Q: What does PET-OMAD-S (machine-learned potential) give for VAlB in Cmcm, no. 63 (remark: without LO-TO splitting)?
A: The ω$_{max}$(Γ) is 848 cm^-1.

Q: What does r2SCAN give for AlB2-type ScB2 in P6/mmm (at 6 GPa) (remark: without LO-TO splitting)?
A: The ω$_{max}$(Γ) is 788 cm^-1.

Q: What does LDA give for CaCN$_2$ in R-3m, no. 166 (remark: without LO-TO splitting)?
A: The ω$_{max}$(Γ) is 2114 cm^-1.
In experiments on it, the highest zone-centre phonon is 2031 cm⁻¹ (powder, IR absorption).

Task: estimate the LDA result for cubic SrF$_2$ in Fm-3m, no. 225 (under 12 GPa pressure) (remark: without LO-TO splitting).
Answer: ω$_{max}$(Γ) 357 cm^-1
When SrF2 (fluorite, Fm-3m) at ambient pressure is measured, the highest zone-centre phonon is 383 cm⁻¹ (300 K).

Task: estimate the PET-OMAD-S (machine-learned potential) result for GaAlN2 in P-4m2 (remark: without LO-TO splitting).
Answer: ω$_{max}$(Γ) 763 cm^-1

Task: estimate the PET-OMAD-S (machine-learned potential) result for Ba$_2$CuO$_2$Cl in R-3m, no. 166 (remark: without LO-TO splitting).
Answer: ω$_{max}$(Γ) 641 cm^-1

Task: estimate the PBEsol result for δ-TiCu (remark: without LO-TO splitting).
Answer: ω$_{max}$(Γ) 246 cm^-1

Q: What does PET-OMAD-S (machine-learned potential) give for Heusler ZrNi$_2$Al (remark: without LO-TO splitting)?
A: The ω$_{max}$(Γ) is 285 cm^-1.

Q: What does r2SCAN give for TiCuAl2 in P4/mmm (remark: without LO-TO splitting)?
A: The ω$_{max}$(Γ) is 388 cm^-1.

Task: estimate the LDA result for γ-TiAl in P4/mmm (remark: without LO-TO splitting).
Answer: ω$_{max}$(Γ) 321 cm^-1

Q: What does PBEsol give for α-BeSO$_4$ (remark: without LO-TO splitting)?
A: The ω$_{max}$(Γ) is 1093 cm^-1.

Q: What does SevenNet-0 (machine-learned potential) give for TiV$_2$CN$_2$ in P-6m2, no. 187 (remark: without LO-TO splitting)?
A: The ω$_{max}$(Γ) is 595 cm^-1.

Q: What does PET-OMat-S (machine-learned potential) give for TiAgPt$_2$ in P-6m2, no. 187 (remark: without LO-TO splitting)?
A: The ω$_{max}$(Γ) is 284 cm^-1.

Task: estimate the PBEsol result for AlPO$_4$ in I-4, no. 82 (under 8 GPa pressure) (remark: without LO-TO splitting).
Answer: ω$_{max}$(Γ) 1067 cm^-1

Task: estimate the SCC-DFTB (tight binding) result for hcp Ag (uniaxial [1-100] strain of +2%) (remark: without LO-TO splitting).
Answer: ω$_{max}$(Γ) 105 cm^-1

Q: What does PBEsol give for BN in F-43m, no. 216 ((110) plane strained biaxially by -1%) (remark: without LO-TO splitting)?
A: The ω$_{max}$(Γ) is 1085 cm^-1.
As measured, unstrained BN (zinc blende, F-43m) has a highest zone-centre phonon of 1055 cm⁻¹ (UV Raman).

Task: estimate the PET-OMAD-S (machine-learned potential) result for Mo$_3$Ag in P4/mmm, no. 123 (remark: without LO-TO splitting).
Answer: ω$_{max}$(Γ) 263 cm^-1

Task: estimate the MACE-MPA-0 (machine-learned potential) result for AuGa2 in Fm-3m (at 10 GPa) (remark: without LO-TO splitting).
Answer: ω$_{max}$(Γ) 171 cm^-1

Task: estimate the PBEsol result for AgCuAl2 in Pmm2 (remark: without LO-TO splitting).
Answer: ω$_{max}$(Γ) 332 cm^-1

Q: What does PBEsol give for In$_2$AlN$_3$ in I-4m2, no. 119 (remark: without LO-TO splitting)?
A: The ω$_{max}$(Γ) is 645 cm^-1.

Task: estimate the Stillinger-Weber (force field) result for 2H-ZnS ((0001) plane strained biaxially by +2.25%) (remark: without LO-TO splitting).
Answer: ω$_{max}$(Γ) 465 cm^-1
As measured, unstrained ZnS (F-43m) has a highest zone-centre phonon of 276.9 cm⁻¹ (inelastic neutron scattering at room temperature).

Q: What does PBEsol give for NiAs-type NiTe (remark: without LO-TO splitting)?
A: The ω$_{max}$(Γ) is 215 cm^-1.

Task: estimate the PET-OMAD-S (machine-learned potential) result for antifluorite Mg2Ge in Fm-3m (remark: without LO-TO splitting).
Answer: ω$_{max}$(Γ) 249 cm^-1

Task: estimate the PBEsol result for MoCoCu2 in P4mm (remark: without LO-TO splitting).
Answer: ω$_{max}$(Γ) 277 cm^-1